First-principles data

According to AM05, Sb2Pb2O7 in Fd-3m has a density of states within about 0.4 eV of the Fermi energy of 0.219 states/eV per atom.
At the GGA-PBE level, Cu3V2Sb4 in P63/mmc shows a magnetization M of 0.00 μB per atom.
At the rev-vdW-DF2 level, Ge4SSe3 in Pm (at 3 GPa) shows a maximum first-shell bond length around germanium of 2.594 Å and a ΔV/V0 of -7.642 %.
At the GGA-PBE level, Cu2PbO2 in C2/c shows an electron effective mass of 0.43 mₑ.
According to GGA-PBEsol, Cu2ScAlO4 in P-6m2 (+3% biaxial strain in the (11-20) plane, other dimensions held) has a total energy per atom referenced to zero strain of 25.95 meV per atom and a mean biaxial stress (tension positive) of 11.79 GPa.
According to r²SCAN, TaPbS2 in P63/mmc has a cell volume per atom of 21.9 Å³ per atom.
At the r²SCAN level, FeNi2Ge in P4/mmm (+1% biaxial strain in the (001) plane) (remark: not the ground state) shows a density of states within about 0.2 eV of the Fermi energy of 0.629 states/eV per atom, a mean magnitude of the group velocity on the Fermi surface of 3.956 10⁵ m/s, a DOS spin polarization near EF of -22.92 % and a highest spin moment of any atom of 2.814 μ_B.
At the r²SCAN level, PtCu2Al3 in Fmm2 shows a cell volume per atom of 14.0 Å³ per atom.
According to GGA-PBE, a sheet of TaWSe4 (+2.4% uniaxial strain along a shortest lattice vector) has a calculated energy band gap of 0.00 eV.
According to PBEsol+D3, Ga2SeS in P-6m2 (remark: without LO-TO splitting) has an ω_max(Γ) of 356 cm-1. Experimentally, GaSe0.5S0.5 (alloy, layered hexagonal, P63/mmc) has a highest zone-centre phonon of 340 cm⁻¹ (Raman spectroscopy).
At the MACE-MPA-0 (machine-learned potential) level, Mg5HgO6 in Cmmm (remark: without LO-TO splitting) shows an ω_max(Γ) of 570 cm-1.
According to r²SCAN, Zr4WC5 in R-3m (-1% biaxial strain in the (0001) plane) has a (0001) out-of-plane strain of 0.607 %.